Simulation summary

formula, space group, system, method, remark, result, experiment
rhombohedral CuPtBa2, "R3m, rhombohedral", -, HISS, -, N(E) within ~0.2 eV of E_F 0.718 states/eV per atom; mean Fermi velocity ⟨v_F⟩ 4.044 10⁵ m/s, -
Ni2GeSi, P21/m, -, r2SCAN meta-GGA, -, cell parameter a 5.232 Å; unit-cell parameter b 3.366 Å; c 5.724 Å; density 7.186 g/cc; mean nearest-neighbour distance 2.292 Å; angle β between the conventional lattice vectors a and c 90.05 deg, -
tetragonal IrV2, "I4/mmm, tetragonal", -, PET-OMat-S (machine-learned potential), -, C44 102.1 GPa; Poisson's ratio ν_H in the Hill approximation 0.347; polycrystalline longitudinal sound velocity 5.275 km s⁻¹; polycrystalline transverse sound velocity 2.554 km s⁻¹; elastic-constant Debye temperature T_D 357.4 K, -
trigonal Zr3S3Se2Te, "P3m1, trigonal", -, HSE06+D3(BJ), -, computed E_gap 0.0 eV, -
trigonal Zn2BeMgTe4, "P3m1, trigonal", -, DFT (PBEsol), -, C13 27.45 GPa; C33 99.63 GPa; C44 15.74 GPa; Poisson's ratio ν_H in the Hill approximation 0.309; polycrystalline longitudinal sound velocity 3.864 km s⁻¹; polycrystalline transverse sound velocity 2.030 km s⁻¹, -
tetragonal CSe2, "P42/mnm, tetragonal", at 0.5 GPa, HSE06+D3, -, volume per atom 31 Å^3/atom, -
monoclinic SiO2, "Cc, monoclinic", +1.5% shear strain between [010] and [001], GLLB-SC, -, conduction-band effective mass 0.60 m_0, "SiO2 (amorphous): electron mass = 0.5 m_e (film, tunnelling effective mass, thermally grown thin oxide, Fowler-Nordheim tunnelling)"
monoclinic Ba2Si3O8, "P21, monoclinic", -, PBEsol+D3(BJ), -, volume per atom 15 Å^3/atom, volume = 15.67 Å³/atom (diffraction)
NOClF4, I4cm, -, HSE06+BSE, -, exciton binding energy (lowest direct state) 1.347 eV; energy of the first bright exciton 2.298 eV, -
rhombohedral AlCu4Ni2, "R3m, rhombohedral", -, r2SCAN meta-GGA, doubtful, degree of spin polarisation around E_F -37.12 %, -
monoclinic La8Sb3As2S3, "C2/m, monoclinic", +1% uniaxial strain along [001], HSE06 hybrid DFT, -, volume per atom 30 Å^3/atom, -
rhombohedral VFeSc2O6, "R3, rhombohedral", -, PET-OMat-S (machine-learned potential), -, volume per atom 11 Å^3/atom, -
Ru4Pd4Ni, I4/mmm, +3% uniaxial strain along [001], r2SCAN meta-GGA, -, N(E) within ~0.2 eV of E_F 1.463 states/eV per atom; strain energy E_s 9.073 meV/atom; uniaxial stress σ (positive in tension) 7.133 GPa, -
tetragonal YSrF5, "P4/mmm, tetragonal", -, evGW0@r²SCAN, -, computed E_gap 10.7 eV, -
rhombohedral Al3In5As4Sb4, "R3m, rhombohedral", -, HSE03, -, volume per atom 30 Å^3/atom, -
anti-La2O3-type Mg3N2, -, +3% biaxial strain in the (11-20) plane, BLYP, -, directionally averaged hole effective mass (harmonic mean) 0.389 m_0; strain energy E_s 11.85 meV/atom; ⟨σ_∥⟩ (tension positive) 5.097 GPa, -